First-principles data

formula & space group & case & measured & functional & remark & result \\
\hline
S4VW & Cmmm, No. 65 & - & - & DFT (PBE) & - & total magnetic moment per atom 0.1 Bohr magnetons per atom \\
Al2In & I4/mmm, No. 139 & - & - & DFT (PBEsol) & - & electronic DOS in a window of about ±0.2 eV centered on the Fermi energy 0.389 states/eV per atom; mean Fermi velocity ⟨vF⟩ 12.64 10⁵ m/s \\
Ba5MoO15V4 & Cmmm, No. 65 & - & - & PBE+U & - & total magnetic moment per atom 0.2 Bohr magnetons per atom \\
O5V2 & I4/mmm, No. 139 & at 2.5 GPa & O5V2 (Pmmn) at ambient pressure: volume = 12.91 Å³/atom (diffraction) & DFT (PBE) & - & atomic volume 15 Å^3/atom \\
Mo2SSe3 & - & isolated sheet, uniaxial strain εxx = +1.6%, x ∥ shortest lattice vector & - & HSE06@PBE & doubtful & electron affinity 3.3 eV \\
TiVO4 & I-4m2 & at 12 GPa & - & DFT-LDA & - & total magnetic moment per atom 0.1 Bohr magnetons per atom \\
RhRuZn2 & Fm-3m & - & - & DFT (PBEsol) & - & total magnetic moment per atom 0.2 Bohr magnetons per atom \\
TiIn3O6 & R3 & - & - & DFT (PBEsol) & - & electronic DOS in a window of about ±0.2 eV centered on the Fermi energy 0.320 states/eV per atom; spin polarisation near the Fermi level 38.66 %; Voigt–Reuss–Hill shear modulus 54.50 GPa; VRH Young's modulus 146.1 GPa; elastic stiffness c11 269.1 GPa; elastic stiffness c12 151.1 GPa \\
Cd3SSe2 & Cm & -0.5% uniaxial strain along [001] & - & vdW-DF-C09 & - & hole eff. mass (directional harmonic avg.) 0.255 m_e \\
C2SiTa & P3m1, No. 156 & - & - & TPSS & - & formation energy 0.0 eV/atom \\
Ta2Nb2CN3 & P-6m2 & +1.6% biaxial strain in the (0001) plane, other dimensions held & - & AM05 & doubtful & electronic DOS in a window of about ±0.2 eV centered on the Fermi energy 0.401 states/eV per atom \\
cubic perovskite CaHfO3 & Pm-3m & at 12 GPa & - & DFT (PBE) & - & calculated band gap Eg 3.8 eV \\
4H diamond (C) & P63/mmc, No. 194 & - & - & DFT (PBEsol) & - & min. optical phonon freq. at Γ (imag. as negative) 388.2 cm^-1 \\
C3GeSi3Sn & P3m1, No. 156 & - & - & GFN1-xTB (tight binding) & - & min. optical phonon freq. at Γ (imag. as negative) 63.62 cm^-1 \\
Ir2Si & P63/mmc, No. 194 & same cell size and shape as Ni2Si & - & DFT (PBEsol) & - & electronic DOS in a window of about ±0.2 eV centered on the Fermi energy 0.349 states/eV per atom \\
tetragonal spinel Mn3O4 & - & uniaxial [001] strain of -0.75% & unstrained Mn3O4 (hausmannite, I41/amd): ordered moment = 3.05 μB (for Mn, 29 K, octahedral B site) & DFT (PBE) & not the ground state & largest local spin magnetic moment μ_spin 4.341 μ_B; strain energy per atom 0.229 meV per atom; uniaxial tensile stress (negative in compression) -0.651 GPa \\
Al2BaO6Zr & R32, No. 155 & - & - & RPBE & doubtful: it includes the strain energy of another functional's geometry & formation energy -2.8 eV/atom \\
Ga2S2Se & P-3m1 & at 2 GPa & - & PBE+D3(BJ) & doubtful & minimum distance from Se to its nearest neighbors 2.301 Å; maximum first-shell Se–neighbour separation r_max 2.301 Å \\
Ba2LaTaO6 & C2/m & +2% biaxial strain in the (001) plane, other dimensions held & - & PBEsol0 & - & calculated band gap Eg 5.7 eV \\
N2TaW & P3m1, No. 156 & uniaxial [0001] strain of -1% & - & DFT (PBE) & - & atomic volume 13 Å^3/atom \\
I6K4Pb & Pbam, No. 55 & - & - & DFT (PBE) & - & me* 0.90 m_e \\
Bi2AlFeO6 & Amm2 & - & - & DFT (PBE) & doubtful & me* 2.91 m_e \\
Cr3O7Sr & Pmmn, No. 59 & - & - & PBE+U & - & formation energy -2.2 eV/atom \\
RbLiF2 & C2/c & +1% uniaxial strain along [100] & - & DFT (PBE) & doubtful & hole eff. mass (directional harmonic avg.) 6.993 m_e \\